Calculated properties

## trigonal GeSi5C5Sn (space group P3m1)
SCAN results
DOS within ~0.4 eV of EF: 0.103 states/eV per atom

## orthorhombic Al2Te3 (space group Imm2)
PBEsol results
remark: without LO-TO splitting
top zone-centre optical mode: 347 cm^-1

## trigonal Ce2O2Se (space group P-3m1)
HSE06 results
maximum local spin moment: 0.942 μB

## rock-salt TiN (space group Fm-3m), +1% biaxial strain in the (111) plane
HSE06 results
volume per atom: 9.4 Å³/atom
experiment: unstrained TiN (Fm-3m): volume = 9.49 Å³/atom (diffraction)

## orthorhombic Pt2Ni2CuRu3 (space group Fmmm), biaxial ε∥ = +2%, (001) plane
HSE06 results
volume per atom: 13.2 Å³/atom

## orthorhombic ZrNbV2N4 (space group Pmm2)
r2SCAN results
E_form: -1.34 eV atom⁻¹

## Cu2MnGeSe4 (space group I-42m)
r2SCAN results
maximum local spin moment: 4.406 μB

## trigonal Be3HgS3Se (space group P3m1)
r2SCAN+SOC results
volume per atom: 17.6 Å³/atom

## tetragonal RuNiCu (space group P4mm)
SevenNet-0 (machine-learned potential) results
Voigt–Reuss–Hill shear modulus: 41.29 GPa
isotropic Young's modulus in the Voigt–Reuss–Hill (VRH) scheme: 115.9 GPa
elastic stiffness c11: 263.4 GPa
elastic stiffness c12: 193.1 GPa
elastic stiffness c13: 163.7 GPa
elastic stiffness c33: 245.2 GPa

## hexagonal Kr (space group P63/mmc), at p = 3 GPa
r2SCAN+D3(BJ) results
minimum optical phonon frequency ω_min at the Γ point (imaginary modes negative): 46.86 cm^-1

## monoclinic HgPb2I4 (space group C2/m)
r2SCAN results
average first-shell bond length around the I site: 3.364 Å

## tetragonal TaVSn2 (space group I4mm), at p = 3 GPa
HISS results
DOS within ~0.2 eV of EF: 0.412 states/eV per atom
avg. Fermi velocity vF: 3.155 10⁵ m/s

## tetragonal Pd5Ge2Si3 (space group P4/mmm), keeping the Ru5Ge2Si3 lattice
r2SCAN results
DOS within ~0.2 eV of EF: 0.283 states/eV per atom

## tetragonal TiMoN2 (space group I41/amd)
PBEsol results
volume per atom: 9.6 Å³/atom

## rhombohedral HgGa4Sb4Te (space group R3m), uniaxially strained by +2% along [11-20]
PET-OMat-S (machine-learned potential) results
volume per atom: 31.6 Å³/atom

## orthorhombic Zr2ZnAl (space group Pmmm)
RPA@r2SCAN results
E_form: -0.36 eV atom⁻¹